DFT results

| Crystal | Space group | System | Method | Theoretical maximum bandgap in the neighbourhood of the Fermi energy [eV] | Theoretical E_gap (HOMO-LUMO) [eV] | measured |
|---|---|---|---|---|---|---|
| BaO3Zr | I4/mcm | Sr substituting for Ba, 1 in 8 | HISS | 5.644 | 5.644 | undoped BaO3Zr (Pm-3m): band gap = 4.97 eV (powder, 295 K, diffuse reflectance) |